DFT results

BiNiAu6 in P4/mmm, on the lattice of Pd6NiBi / HSE03 / theoretical electronic band gap: 0.00 eV
tetragonal Nb5Ge3, at 5 GPa / HSEsol / theoretical electronic band gap: 0.00 eV [measured: Nb5Ge3 (I4/mcm) at ambient pressure: band gap 0 eV (a metal, no gap)]
InCr5V6 in Immm / HSE06 hybrid DFT / theoretical electronic band gap: 0.00 eV
Pb3Au2 in P63/mmc / MS-PBEl / theoretical electronic band gap: 0.00 eV
LaY3Ge2Mo2O16 in C2, -1.5% biaxial strain in the (010) plane / DFT (PBEsol) / theoretical electronic band gap: 2.29 eV
CsCl-type PuSb / r2SCAN meta-GGA / theoretical electronic band gap: 0.00 eV
Ni2PtMn3 in Pmma / TM / theoretical electronic band gap: 0.00 eV
Hg5SSeTe3 in R3m, -0.8% biaxial strain in the (0001) plane / DFT (PBEsol) / theoretical electronic band gap: 0.00 eV
Sb2Te3 in P-3m1, +2% uniaxial strain along [1-100] / SCAN+rVV10 / theoretical electronic band gap: 0.15 eV [measured: unstrained Sb2Te3 (R-3m): band gap 0.28 eV]
Pb2CuBa in Cmcm, on the lattice of BaCuSn2 / HSE06 hybrid DFT / theoretical electronic band gap: 0.00 eV
NaF5 in I41/amd, at 10 GPa / GW (G₀W₀@r2SCAN) / theoretical electronic band gap: 2.11 eV
C7H9NO2Se in P1, on the lattice of C7H9NO2S / HSE06+D3(BJ) / theoretical electronic band gap: 5.10 eV
Sb in Pm-3m / PBEsol+D3(BJ) / theoretical electronic band gap: 0.00 eV [measured: Sb (amorphous): band gap 0.1 eV]
Mg3FeLu4 in P4/mmm / HSE06 hybrid DFT / theoretical electronic band gap: 0.00 eV
Al2Ni3PdHf2 in P3m1, -1.5% uniaxial strain along [11-20], other dimensions held / BEEF-vdW / theoretical electronic band gap: 0.00 eV
CoPdSi4 in R-3m, on the lattice of RuPdSi4 / HSE06 hybrid DFT / theoretical electronic band gap: 0.00 eV